DFT results

Crystal; Symmetry; System; Theory; Remark; Result; measured
calcium ferrite-type SrIn2O4; -; -; DFT-r2SCAN; -; volume 13.3 Å³ per atom; volume = 13.10 Å³/atom (diffraction)
ScZr3; P6_3/mmc; -; DFT-r2SCAN; -; volume 23.6 Å³ per atom; -
CrB-type YSi; -; -; r2SCAN with the coupling to phonons; -; electronic heat capacity coefficient calculated with r2SCAN, after any correction for spin-orbit interaction 2.83 mJ/(mol K²); -
CaP; P-62m; -; DFT-r2SCAN; -; lattice thermal conductivity along the most conductive direction at 300 K (BTE, r2SCAN) 8.97 W/m·K; -
Sc2SeS2; Immm; -; AMSET without the carriers' screening of phonons (r2SCAN's bands fitted to HSE06's, with spin-orbit coupling); -; "n-type carrier mobility at 600 K computed with AMSET 19 cm²/(V s); AMSET-calculated power factor (PF) at 600 K, maximised over electron concentration 16.2 μW/(cm K²); AMSET-predicted Seebeck coefficient α at 600 K for 10¹⁹ cm⁻³ electron doping -367 μV K⁻¹; zT_max (n-type, 600 K, assumed κ_lat) 0.48; second-best-axis μ_n at 600 K computed with AMSET 14 cm²/(V s); intrinsic electron–polar-phonon scattering rate at 600 K 167.8 per ps"; -
MgTi3N4; Pm-3m; spin-orbit: if heavy; DFT-r2SCAN; -; "logarithmic moment ω_log of the Eliashberg spectral function at the r2SCAN level, after any spin-orbit correction 38.7 meV; clean-limit London penetration depth (r2SCAN, with any spin-orbit correction) 43 nm; clean-limit coherence length (r2SCAN, with any SOC correction) 208 nm; relative width of the superconducting gap distribution on the Fermi surface in r2SCAN, with any spin-orbit coupling correction 115 %; λ_ep⟨(ħω)²⟩ in r²SCAN, including any correction for spin–orbit coupling 1069 meV²; defect-free depairing current density j_dp 26.1 MA/cm²"; -
CdBeS2; Pna2_1; -; DFT-r2SCAN; -; "maximum longitudinal piezoelectric constant e_33 0.25 C/m2; largest d_33 over all crystal orientations 2.9 pC/N; largest g_33 over all crystal orientations 35.5 mV m/N; largest shear component of the piezoelectric tensor d_ij 6.3 pC/N; hydrostatic piezoelectric charge coefficient 0.7 pC/N; maximum thickness-mode coupling k_t² for longitudinal bulk acoustic waves 0.5 %"; -
MgGa2SiN4 (112) surface; I-42m; -; r2SCAN+rVV10; may be polar; surface energy σ 2.99 J/m^2; -